{"compound": "PdCo2B", "space_group": "Cmcm", "method": "GAM", "remark": "doubtful", "formation energy [eV atom⁻¹]": -0.1}
{"compound": "ordered Mg₀.₂₅Zn₀.₇₅Te", "space_group": "P4̄3m, cubic", "method": "r2SCAN", "bulk elastic modulus [GPa]": 46}
{"compound": "orthorhombic tridymite (SiO₂)", "space_group": "C222₁, orthorhombic", "system": "-1% uniaxial strain along [100]", "method": "PBEsol", "distance from Si to its farthest first-shell neighbor [Å]": 1.621, "average transverse strain [%]": -0.173}
{"compound": "KYIn2Cl6", "space_group": "R3", "method": "MACE-MPA-0 (machine-learned potential)", "average volume per atom [Å3/atom]": 35}
{"compound": "Sc3Ga", "space_group": "Pm-3m", "method": "SevenNet-0 (machine-learned potential)", "remark": "without LO-TO splitting", "highest phonon wavenumber at q = 0 (without LO–TO splitting) [1/cm]": 199}
{"compound": "HfTaSnSe₆", "space_group": "Cm, monoclinic", "system": "at 1.5 GPa", "method": "HSE06+D3(BJ)", "theoretical band gap [eV]": 0.0}
{"compound": "C₁₄H₁₂N₂O₄", "space_group": "P1̄, triclinic", "method": "r2SCAN+rVV10", "average volume per atom [Å3/atom]": 9, "experiment": "volume 9.71 Å³/atom (173 K, diffraction)"}
{"compound": "C₇H₄BrNS", "space_group": "P2₁, monoclinic", "method": "rVV10", "average volume per atom [Å3/atom]": 12}
{"compound": "PdPt2Sb2", "space_group": "R-3m", "method": "LDA", "electronic DOS in a window of about ±0.2 eV centered on the Fermi energy [states/eV per atom]": 0.374}
{"compound": "Li₃GaTe₄", "space_group": "I4̄2m, tetragonal", "method": "vdW-DF-cx", "remark": "doubtful: it includes the strain energy of another functional's geometry", "formation energy [eV atom⁻¹]": -0.5}
{"compound": "Ni₉GaGe₂", "space_group": "P4/mmm, tetragonal", "method": "r2SCAN", "electronic DOS in a window of about ±0.4 eV centered on the Fermi energy [states/eV per atom]": 0.623, "spin polarization near the Fermi level [%]": -32.36, "highest spin magnetic moment among all atomic sites [Bohr magnetons]": 0.317}
{"compound": "MnCo5Ga6", "space_group": "Immm", "method": "r2SCAN", "remark": "doubtful", "average volume per atom [Å3/atom]": 12}